rev-vdW-DF2 predicts that trigonal TiPtP2F2 (space group No. 156) (at p = 1.5 GPa) has a V/N of 16 Å³ per atom.
r2SCAN gives monoclinic ordered Sn0.3125Ge0.6875 (space group No. 6) (biaxial ε_∥ = +1.6%, (001) plane) a V/N of 27 Å³ per atom.
LDA gives WC-type VN (space group No. 187) a V/N of 8 Å³ per atom. When VN (Fm-3m) is measured, the volume is 8.79 Å³/atom (diffraction).
GFN1-xTB (tight binding) gives W3NbSSe7 (space group P3m1) a V/N of 18 Å³ per atom.